Task: estimate the GGA-PBEsol result for InGa5P5Sb in P3m1.
Answer: volume per atom 22.3 A^3/atom

Task: estimate the vdW-DF2 result for ScMgTlCl6 in P312.
Answer: volume per atom 29.6 A^3/atom

Q: What does MACE-MPA-0 (machine-learned potential) give for Ga2Ca3P4 in C2/c?
A: The volume per atom is 22.6 A^3/atom.

Q: What does LAK give for Li4NBr in R-3m?
A: The volume per atom is 13.8 A^3/atom.

Task: estimate the PET-OMAD-S+D3(BJ) (machine-learned potential) result for strontium telluride in P6_3/mmc.
Answer: volume per atom 34.8 A^3/atom

Task: estimate the HSE result for InTi2B2 in Cmmm.
Answer: volume per atom 12.5 A^3/atom

When V3Si (Pm-3n) is measured, the volume is 13.03 Å³/atom (diffraction).
Q: What does AM05 give for V3Si in P4/mmm?
A: The volume per atom is 12.8 A^3/atom.

Task: estimate the r²SCAN result for Bi2Ca2Sr3O2 in P-4m2.
Answer: volume per atom 27.1 A^3/atom

Q: What does vdW-DF2 give for TiNiGe in Pnma?
A: The volume per atom is 15.0 A^3/atom.

Q: What does MACE-MPA-0 (machine-learned potential) give for TiMo2Si3 in Amm2 (-1.5% [010] uniaxial strain)?
A: The volume per atom is 14.0 A^3/atom.

Task: estimate the HISS result for ditantalum silicide in I4/mcm (+2.4% [100] uniaxial strain).
Answer: volume per atom 16.0 A^3/atom

Experimentally, unstrained Nb3Au2 (I4/mmm) has a volume of 17.34 Å³/atom (diffraction).
Q: What does GGA-PBEsol give for Nb3Au2 in I4/mmm (+1.5% uniaxial strain along [100])?
A: The volume per atom is 17.3 A^3/atom.

Q: What does GGA-PBEsol give for Al3AgNi2 in P4/mmm?
A: The volume per atom is 13.1 A^3/atom.

Task: estimate the PET-OMAD-S+D3(BJ) (machine-learned potential) result for Ga6P2As3Sb in Pmm2.
Answer: volume per atom 21.9 A^3/atom

Task: estimate the GFN1-xTB (tight binding) result for SnSi2 in Imma (at 2 GPa).
Answer: volume per atom 24.1 A^3/atom

Q: What does GGA-PBEsol give for Sc2ZnGa in Fm-3m?
A: The volume per atom is 18.0 A^3/atom.

Task: estimate the vdW-DF3-opt1 result for Sc2PBi in P6_3/mmc (at 2 GPa).
Answer: volume per atom 21.3 A^3/atom

Task: estimate the r²SCAN result for Ga2ZnLu in P4/mmm.
Answer: volume per atom 17.6 A^3/atom

Task: estimate the DFT-LDA result for GaInCdSe2Te2 in C2 (at 1 GPa).
Answer: volume per atom 28.1 A^3/atom

In experiments on Ni2Zr (Fd-3m), the volume is 13.84 Å³/atom (diffraction).
Task: estimate the HSE12s result for C15 Ni2Zr.
Answer: volume per atom 13.7 A^3/atom

Q: What does MS0 give for MgZnSSe in Pmm2 (+2% biaxial strain in the (001) plane)?
A: The volume per atom is 23.2 A^3/atom.

Task: estimate the PET-OMat-S (machine-learned potential) result for TiCu2Se3 in C2/m.
Answer: volume per atom 19.8 A^3/atom

Task: estimate the OFR2 result for LaBa2SbO6 in Fm-3m.
Answer: volume per atom 16.1 A^3/atom

Task: estimate the BEEF-vdW result for HRhS2 in Pmn2_1 (+1% (010) biaxial strain).
Answer: volume per atom 17.5 A^3/atom

Task: estimate the MACE-MPA-0 (machine-learned potential) result for Hg4ZnSTe4 in Cm.
Answer: volume per atom 33.3 A^3/atom

Task: estimate the r²SCAN result for ordered GeS0.5Te0.5 in R-3m.
Answer: volume per atom 23.0 A^3/atom

Task: estimate the PET-MAD-S 1.6 (machine-learned potential) result for TiCu3LiTe4 in P-43m.
Answer: volume per atom 25.1 A^3/atom

Task: estimate the r²SCAN result for zinc blende beryllium selenide in F-43m.
Answer: volume per atom 17.2 A^3/atom

Task: estimate the r²SCAN result for ScMg2 in Cmcm.
Answer: volume per atom 22.9 A^3/atom

Task: estimate the r²SCAN result for ordered Na0.5Li0.5BeAs in P-3m1.
Answer: volume per atom 17.2 A^3/atom

Task: estimate the MACE-MPA-0 (machine-learned potential) result for Gd2MnFe2 in Immm (remark: doubtful: it relaxed to a cell whose proportions differ from the given one's by over 8%).
Answer: volume per atom 18.6 A^3/atom

Q: What does r²SCAN give for TiLi2N2 in P-3m1 (-1.2% [1-100] uniaxial strain)?
A: The volume per atom is 8.7 A^3/atom.